## MoNbS4 (P-3m1), +1.6% biaxial strain in the (0001) plane
DFT (LDA) results
remark: doubtful: the average over energy may be far from the value at the Fermi level itself, and can even change the other way
density of states N(E) averaged over approximately EF ± 0.4 eV: 0.363 states/eV per atom

## Mo2Se8TaW (Cm), +2.25% uniaxial strain along [010], other dimensions held
r2SCAN+rVV10 results
remark: doubtful
density of states N(E) averaged over approximately EF ± 0.4 eV: 0.245 states/eV per atom

## S4SnTi (C2/m)
DFT-r2SCAN results
density of states N(E) averaged over approximately EF ± 0.4 eV: 0.138 states/eV per atom

## RuS4Ta (P21/c), at 15 GPa
DFT-r2SCAN results
density of states N(E) averaged over approximately EF ± 0.4 eV: 0.392 states/eV per atom

## Ca3Ru2 (P4132)
DFT (LDA) results
density of states N(E) averaged over approximately EF ± 0.4 eV: 0.954 states/eV per atom

## Mo5N8Nb3 (Cm), +0.8% uniaxial strain along [100]
DFT-PBE results
remark: doubtful: the differences between the cells may be largely numerical noise or rounding
density of states N(E) averaged over approximately EF ± 0.4 eV: 0.448 states/eV per atom

## LaLi3Mn2 (P6/mmm), -1.2% uniaxial strain along [1-100]
DFT-PBEsol results
density of states N(E) averaged over approximately EF ± 0.4 eV: 0.790 states/eV per atom
largest on-site spin moment: 3.336 μ_B
strain energy: 0.440 meV atom⁻¹
uniaxial stress (+ tensile, − compressive): -0.611 GPa

## MoSe4Sn (Imma)
DFT-PBE results
density of states N(E) averaged over approximately EF ± 0.4 eV: 0.521 states/eV per atom

## AgMo3 (R-3m), on the lattice of CoMo3
DFT-PBE results
density of states N(E) averaged over approximately EF ± 0.4 eV: 1.054 states/eV per atom

## β-Cu2P2O7 (C2/m)
DFT-PBEsol results
remark: not the ground state
density of states N(E) averaged over approximately EF ± 0.4 eV: 0.180 states/eV per atom
spin polarization ratio near the Fermi energy: -17.97 %
largest on-site spin moment: 0.599 μ_B

## W3Mo2Si10 (C2/m)
vdW-DF-C09 results
density of states N(E) averaged over approximately EF ± 0.4 eV: 0.117 states/eV per atom

## Ca2RuO4 (Cmce), -2% biaxial strain in the (001) plane
DFT-r2SCAN results
density of states N(E) averaged over approximately EF ± 0.4 eV: 0.237 states/eV per atom
spin polarization ratio near the Fermi energy: -82.85 %
largest on-site spin moment: 1.451 μ_B
strain energy: 7.607 meV atom⁻¹
mean in-plane stress (negative in compression): -4.858 GPa
lab value: unstrained Ca2RuO4 (S-Pbca (insulating)): ordered moment 1.3 μB (for Ru, neutron powder diffraction)

## C2Hf3N6Nb5 (Amm2)
DFT-PBEsol results
density of states N(E) averaged over approximately EF ± 0.4 eV: 0.334 states/eV per atom

## TiVO4 (I41md), +0.75% biaxial strain in the (001) plane
DFT-PBEsol results
density of states N(E) averaged over approximately EF ± 0.4 eV: 0.346 states/eV per atom
spin polarization ratio near the Fermi energy: 79.13 %
largest on-site spin moment: 0.938 μ_B
strain energy: 1.206 meV atom⁻¹
mean in-plane stress (negative in compression): 2.849 GPa

## Ti3CN2 (C2/m), Immm order
TPSS results
density of states N(E) averaged over approximately EF ± 0.4 eV: 0.346 states/eV per atom

## WMoAl10 (P312)
DFT-r2SCAN results
density of states N(E) averaged over approximately EF ± 0.4 eV: 0.167 states/eV per atom

## In9La11Ni4 (Cmmm)
DFT-PBEsol results
density of states N(E) averaged over approximately EF ± 0.4 eV: 0.737 states/eV per atom

## MnZn3 (P4/mmm)
RPBE results
density of states N(E) averaged over approximately EF ± 0.4 eV: 0.423 states/eV per atom
largest on-site spin moment: 2.917 μ_B
lab value: MnZn3 (α): ordered moment 2.5 μB (for Mn, neutron diffraction)

## Mo3Se3Te5Zr (Pm), +0.75% biaxial strain in the (001) plane
PBE+D3(BJ) results
density of states N(E) averaged over approximately EF ± 0.4 eV: 0.469 states/eV per atom
strain energy: 0.736 meV atom⁻¹
mean in-plane stress (negative in compression): 0.721 GPa

## NiGe2 (Cmce)
vdW-DF-cx results
density of states N(E) averaged over approximately EF ± 0.4 eV: 0.374 states/eV per atom

## N6Nb5Zr (Cmmm)
optB88-vdW results
density of states N(E) averaged over approximately EF ± 0.4 eV: 0.484 states/eV per atom

## C2SiW (P3m1), -1.5% uniaxial strain along [11-20], other dimensions held
DFT-PBE results
density of states N(E) averaged over approximately EF ± 0.4 eV: 0.333 states/eV per atom

## Al4Cu3Ti7 (P4mm), -2% biaxial strain in the (001) plane
DFT-PBE results
density of states N(E) averaged over approximately EF ± 0.4 eV: 0.961 states/eV per atom
strain energy: 5.572 meV atom⁻¹
mean in-plane stress (negative in compression): -2.993 GPa

## Se5Ta2Te3W2 (P3m1), -0.75% biaxial strain in the (0001) plane
DFT-PBEsol results
remark: doubtful: the average over energy may be far from the value at the Fermi level itself, and can even change the other way
density of states N(E) averaged over approximately EF ± 0.4 eV: 0.436 states/eV per atom

## BaHfNi4Al6 (P6/mmm), -1% uniaxial strain along [1-100]
DFT-PBEsol results
density of states N(E) averaged over approximately EF ± 0.4 eV: 0.578 states/eV per atom
strain energy: 0.217 meV atom⁻¹
uniaxial stress (+ tensile, − compressive): -1.073 GPa

## MoW3 (C2/m), R-3m order
DFT-PBEsol results
density of states N(E) averaged over approximately EF ± 0.4 eV: 0.525 states/eV per atom
energy difference ΔE with respect to the P2/m ordered configuration: -0.191 meV atom⁻¹

## Hf2NbO8Ti (P2)
DFT-PBEsol results
remark: doubtful: the average over energy may be far from the value at the Fermi level itself, and can even change the other way
density of states N(E) averaged over approximately EF ± 0.4 eV: 0.329 states/eV per atom
spin polarization ratio near the Fermi energy: 52.52 %

## NbO2 (I4/mmm)
DFT-PBE results
density of states N(E) averaged over approximately EF ± 0.4 eV: 0.504 states/eV per atom

## HfNbO8Ti2 (Pmmm), -2% biaxial strain in the (100) plane
DFT-PBE results
remark: doubtful
density of states N(E) averaged over approximately EF ± 0.4 eV: 0.351 states/eV per atom
spin polarization ratio near the Fermi energy: 22.04 %

## B2Cr (P63/mmc)
DFT-PBE results
density of states N(E) averaged over approximately EF ± 0.4 eV: 0.399 states/eV per atom

## Fe2HfO4 (Fd-3m)
DFT (LDA) results
density of states N(E) averaged over approximately EF ± 0.4 eV: 0.589 states/eV per atom
spin polarization ratio near the Fermi energy: -99.73 %
largest on-site spin moment: 3.547 μ_B

## B4CoFeNi2 (Cm)
DFT-PBE results
density of states N(E) averaged over approximately EF ± 0.4 eV: 0.445 states/eV per atom
spin polarization ratio near the Fermi energy: -4.27 %
largest on-site spin moment: 1.158 μ_B
E − E(Pmm2 order, 60% unlike pairs): -2.650 meV atom⁻¹